With PET-MAD-S 1.6 (machine-learned potential), we obtain for SnSi3CGe3 [Cm, monoclinic] an incompressibility of 87 GPa. Calculations on SrZrO3 [Pm-3m, cubic] (with the lattice vectors of SrTiO3) with WC yield a theoretical minimum vertical band gap of 3.432 eV. Calculations on L12 TaIr3 with optB88-vdW yield a V/N of 15.2 Å³/atom. Experimentally, it has a volume of 14.70 Å³/atom (diffraction). With vdW-DF, we obtain for CaF2-type CoSi2 (under biaxial strain of -1% in the (001) plane) a density of states N(E) averaged over approximately E_F ± 0.2 eV of 0.380 states/eV per atom, a mean Fermi speed of 6.956 10⁵ m/s, a total energy per atom referenced to zero strain of 1.371 meV atom⁻¹ and an average in-plane stress (σ_xx + σ_yy)/2 (tensile > 0) of -1.724 GPa.